HfV3O8 (Cm) by PET-OMat-S (machine-learned potential) (remark: without LO-TO splitting) -> top optical phonon 870 cm-1
chalcopyrite cadmium silicon arsenide by PBEsol (remark: without LO-TO splitting) -> top optical phonon 380 cm-1
NbS$_2$ (niobium disulphide), freestanding sheet, +6% biaxial strain in its plane by GFN1-xTB (tight binding) (remark: without LO-TO splitting) -> top optical phonon 304 cm-1
anatase titania (I4$_1$/amd, No. 141), at 9 GPa by PBEsol (remark: without LO-TO splitting) -> top optical phonon 653 cm-1; vs expt.: TiO2 (anatase, I41/amd) at ambient pressure: highest zone-centre phonon 639 cm⁻¹ (powder, Raman)
NaAgClBr (R3m) by MACE-MPA-0 (machine-learned potential) (remark: without LO-TO splitting) -> top optical phonon 154 cm-1
monoclinic LiAg$_2$ (P2/m, No. 10), +0.5% uniaxial strain along [010] by LDA (remark: without LO-TO splitting) -> top optical phonon 382 cm-1
rhombohedral Au$_4$InBi (R3, No. 146), +3% uniaxial strain along [0001], other dimensions held by LDA (remark: without LO-TO splitting) -> top optical phonon 205 cm-1
AsSbSeTe2, sheet by PET-OMAD-S (machine-learned potential) (remark: without LO-TO splitting) -> top optical phonon 197 cm-1
monoclinic SnGe$_3$Si$_2$N$_8$ (Pm, No. 6) by PET-MAD-S 1.6 (machine-learned potential) (remark: without LO-TO splitting) -> top optical phonon 1002 cm-1
tetragonal ordered Hf$_{0.5}$Ti$_{0.5}$O$_2$ (P-4m2, No. 115), on the lattice of HfZrO4 by SevenNet-l3i5 (machine-learned potential) (remark: without LO-TO splitting) -> top optical phonon 615 cm-1
YCuTe2 (P3m1), +1.2% biaxial strain in the (10-10) plane by PBEsol (remark: without LO-TO splitting) -> top optical phonon 181 cm-1
marcasite iron(II) disulfide, -1% biaxial strain in the (001) plane by PET-OMAD-S (machine-learned potential) (remark: without LO-TO splitting) -> top optical phonon 469 cm-1; vs expt.: unstrained FeS2 (Pnnm): highest zone-centre phonon 455 cm⁻¹ (Raman scattering)